Computed values

According to r²SCAN+rVV10, Ca$_2$ZnN$_2$ (No. 139) has a modulus of rigidity of 50 GPa and an elastic modulus (E) of 126 GPa.
According to r2SCAN, a neutral carbon monovacancy (V$_{C}$) in UMoC$_2$ (No. 62) has a change in total supercell magnetisation on introducing a vacancy of 1.33 μ_B.
According to r²SCAN+U, K$_2$LiFeO$_3$ (No. 67) has a density of 3.05 g/cm3 and a formation energy with respect to competing phases of 44 meV/atom.
At the r2SCAN level, ScSnH (P-6m2) shows a density of 5.60 g/cm3, a formation energy with respect to competing phases of -4 meV/atom, a cohesive energy of 3.82 eV atom⁻¹ and a DOS at the Fermi level of 0.22 per eV per atom.
At the r²SCAN+rVV10 level, a neutral tellurium monovacancy (V$_{Te}$) in BiPdTe (No. 198) (at the Te-rich extreme) shows a defect formation energy of 1.88 eV.
Experiment gives LuSF (R-3m) a volume of 18.72 Å³/atom (diffraction). At the r2SCAN level, LuSF (R-3m) shows a volume per atom of 18.3 Å³ per atom.
Measurements on MgO (Fm-3m) find a shear modulus of 130 GPa and a Young's modulus of 320 GPa (cubic). At the r²SCAN+rVV10 level, MgO (Fm-3m) shows a modulus of rigidity of 138 GPa and an elastic modulus (E) of 326 GPa.
According to HSE06, Na2TlGdCl6 (No. 148) has a calculated lowest direct bandgap of 5.43 eV.
At the r²SCANh level, HfZr$_7$O$_8$Se$_8$ (No. 146) shows a calculated band-gap energy of 3.00 eV.
At the HSE06 level, OsSn (No. 198) shows a calculated band-gap energy of 0.59 eV.
According to the study of a defect (r²SCAN+rVV10, against HSE06's band edges), interstitial Fe in AgIn3Sb2Te2 (P-4m2) has a defect formation energy E$_f$ (E$_F$ at midgap, most favorable chemical potentials) of 1.68 eV and an energy to form the interstitial from its elemental reservoir at a mid-gap Fermi level of 1.68 eV.
According to r2SCAN, orthorhombic MnNiGe(112) (No. 62) has a WF of 4.61 eV.